Zn4SbPI2 (I-4) was studied in r2SCAN+rVV10, where its net magnetization equals 0.00 μ_B/atom.

AgHg₂AsBr₂ (I4̄2d) was studied in r2SCAN+rVV10, where its net magnetization equals 0.00 μ_B/atom.

BiSI (Pmmn) was studied in r2SCAN+rVV10, where its calculated bandgap energy equals 1.60 eV. Measurements on BiSI (Pnma) find a band gap of 1.63 eV (band-edge photoluminescence peak at room temperature).

Ca₇Mg₆Si₁₄ (P6/mmm) was studied in r2SCAN meta-GGA, where its theoretical density equals 2.25 g cm⁻³, its decomposition energy (negative if stable) equals 51 meV per atom, its cohesive energy equals 3.69 eV per atom and its DOS(E_F) equals 0.14 per eV per atom.